When Ti2GeC MAX phase (No. 194) is calculated with revPBE+D3, the incompressibility is 177 GPa. In experiments on it, the bulk modulus is 211 GPa (298 K, compression).

When gamma-CuI (F-43m) is calculated with rev-vdW-DF2, the incompressibility is 43 GPa. In experiments on it, the bulk modulus is 35.5 GPa.

We ran PBE on fcc Ni and found that its incompressibility is 199 GPa. Experimentally, it has a bulk modulus of 190 GPa (fcc).

When mullite-type PbAlO(BO3) is calculated with LAK, Reuss's bound, as under hydrostatic pressure, the incompressibility is 79 GPa.

When calcite CaCO3 is calculated with PET-OMAD, Reuss's bound at 300 K, on a structure that the potential relaxed and DFT didn't, the incompressibility is 71 GPa. Experimentally, it has a bulk modulus of 67 GPa (powder, synchrotron X-ray diffraction to 1.75 GPa).

We ran revPBE on orthorhombic CsPbBr3 (No. 62) and found that its incompressibility is 14 GPa. In experiments on it, the bulk modulus is 17.5 GPa (orthorhombic perovskite, 300 K, high-pressure synchrotron powder XRD).

We ran optB86b-vdW on half-Heusler HfCoSb (No. 216) and found that its incompressibility is 150 GPa.

When gamma-CuBr is calculated with PET-MAD, Reuss's bound at 300 K, on a structure that the potential relaxed and DFT didn't, the incompressibility is 50 GPa. In the lab, it shows a bulk modulus of 36.6 GPa (powder, high-pressure neutron diffraction).

We ran LDA on RTP (RbTiO(PO4)) and found that its incompressibility is 93 GPa.

When Al (Fm-3m) is calculated with LDA, the incompressibility is 85 GPa. When Al (Fm-3m) is measured, the bulk modulus is 70 GPa.

We ran PBE+D3, under hydrostatic pressure on hausmannite (Mn3O4) (remark: D3 may have made this false) and found that its incompressibility is 123 GPa. Experiment gives it a bulk modulus of 132.6 GPa (synchrotron X-ray diffraction to 7.2 GPa).

When rutile NiF2 (P42/mnm) is calculated with HSE06, the incompressibility is 118 GPa. As measured, it has a bulk modulus of 120.7 GPa (adiabatic).